* SnS2 (P42/mnm): PBEsol atomic volume 23 Å^3/atom
* FRb (No. 216): r2SCAN atomic volume 30 Å^3/atom; vs expt.: FRb (Fm-3m): volume 22.43 Å³/atom (diffraction)
* Au (Fm-3m): r2SCAN atomic volume 18 Å^3/atom; vs expt.: volume 16.96 Å³/atom (diffraction)
* Pt3Au (Cmmm): PET-OMAD-S (machine-learned potential) atomic volume 15 Å^3/atom
* AsBInSb (No. 160): r2SCAN atomic volume 23 Å^3/atom
* Al2AsInSr (No. 156): AM05 atomic volume 25 Å^3/atom
* Sb4SeTe5 (No. 12), uniaxial strain ∥ [100]: -1.5%: PW91 atomic volume 33 Å^3/atom
* Ga5P2As2Sb (R3m), -3% biaxial strain in the (0001) plane: GFN1-xTB (tight binding) atomic volume 23 Å^3/atom